KAgF3 (Pnma): theory against experiment

Highest zone-center phonon (calculated without LO-TO splitting). Calculations give 457 cm⁻¹ with r2SCAN and 429 cm⁻¹ with PBEsol+U. In the lab it is 464 cm⁻¹ (powder, 123 K, Raman).

Volume. Calculations give 15.54 Å³/atom with r²SCAN+rVV10, 16.63 Å³/atom with HSE06, 16.92 Å³/atom with PBE, 16.01 Å³/atom with r2SCAN, 15.76 Å³/atom with PBEsol and 15.88 Å³/atom with PET-MAD-S 1.6 (machine-learned potential). Measurements give 16.09 Å³/atom (293 K, diffraction).